Simulation summary

When Ni₃CoGeSi₃ (space group Pm) (+1% biaxial strain in the (010) plane) is calculated with GFN1-xTB (tight binding) (remark: doubtful: it relaxed to a cell whose proportions differ from the given one's by over 8%), the volume is 13.3 Å3/atom.
When ZnCd₇S₄Te₄ (space group R3m) (+1% uniaxial strain along [0001]) is calculated with PET-OMat-S (machine-learned potential), the volume is 30.3 Å3/atom.
When TiBaO₃ (space group Amm2) (+1% biaxial strain in the (010) plane) is calculated with PET-OMAD-S+D3(BJ) (machine-learned potential), the volume is 12.6 Å3/atom. As measured, unstrained TiBaO3 (Amm2) has a volume of 12.85 Å³/atom (diffraction).
We ran r2SCAN+rVV10 on ZrSeTe (space group P6̄m2) (remark: doubtful: it includes the strain energy of another functional's geometry) and found that its ΔHf is -1.15 eV per atom.